Calculated properties

HSE06 gives SnVO4 in Cmmm (remark: the magnetic order is undecided) a maximum local magnetic moment of 0.81 μB, a saturation magnetisation μ_0M_s of 0.18 T and an energetic preference for ferromagnetism over the lowest-lying alternative ordering of 0.0 meV per magnetic atom. r2SCAN+U gives 4H-BaMnO3 in P63/mmc a phonon mean free path at 50% cumulative lattice thermal conductivity at 300 K (BTE, r2SCAN+U) of 47.8 nm and a four-phonon contribution to the total scattering rate of heat-carrying phonons at 300 K (BTE, r2SCAN+U) of 5.4 %. Measurements on CsK2Sc(PO4)2 (P-3m1) find a volume of 14.72 Å³/atom (293 K, diffraction). r²SCAN predicts that trigonal CsK2Sc(PO4)2 in P-3m1 has a volume of 15 Å³/atom. r2SCAN+rVV10 gives orthorhombic La6CoTl2 in Amm2 a volume of 31 Å³/atom. HSE06 with spin-orbit coupling where it matters, over all directions gives monoclinic Li4VO4F in Cc a conduction-band effective mass of 10.36 m_e. a thermal average over PBEsol's bands (fitted to HSE06's, with spin-orbit coupling) gives monoclinic Mg2CdSe3 in Cc a hole transport effective mass m*_σ from HSE06 bands of 1.155 m_e. r2SCAN+rVV10 predicts that tetragonal LiFeP in P4/nmm has a maximum local magnetic moment of 2.32 μB, a saturation magnetisation μ_0M_s of 0.00 T, a spin polarization ratio at the Fermi energy (absolute value) of 0.00 % and an energetic preference for ferromagnetism over the lowest-lying alternative ordering of -151 meV per magnetic atom. Boltzmann equation in PET-MAD, on a structure that the potential relaxed and DFT didn't gives MgGeO3 in C2/c (temperature: 300) a MLIP-BTE fraction of phonon thermal conductivity arising from intermode tunneling at 300 K of 3.95 %, a four-phonon scattering fraction for heat-carrying phonons at 300 K (BTE, MLIP) of 2.7 %, a phonon MFP at 50% of cumulative κ_L at 300 K from the Boltzmann transport equation with an MLIP of 61.2 nm, a lattice thermal conductivity along the a axis at 300 K from the Boltzmann transport equation with a machine learning interatomic potential of 10.12 W m-1 K-1, a lattice thermal conductivity along the b axis at 300 K from the Boltzmann transport equation with a machine-learning potential of 9.22 W m-1 K-1 and a c-axis κ_lat at 300 K from Boltzmann transport with a machine-learned force field of 16.96 W m-1 K-1. G0W0 with spin-orbit coupling gives MgCdGe2P4 in I-4 a computed band-gap energy of 2.2 eV. phonons at Γ and the response to a field (r2SCAN) gives olivine-type Mg2SiS4 in Pnma a total (electronic + ionic) dielectric constant passed to AMSET of 9.0 and an effective polar-mode energy E_po of 46 meV. HSE06 predicts that trigonal ordered Sn0.5Si0.5O2 in P3121 has a computed band-gap energy of 4.9 eV. a fit to the RPA's screening (on r2SCAN's bands) gives Sr-åkermanite (distrontium magnesium disilicate) in P-421m an inverse range of the dielectric screening of 1.40 Å⁻¹.